* antiperovskite Ca3SnO in Pm-3m, +0.75% biaxial strain in the (111) plane: HSE06 average volume per atom 23 Å3/atom [lab value: unstrained Ca3SnO (Pm-3m): volume = 22.59 Å³/atom (diffraction)]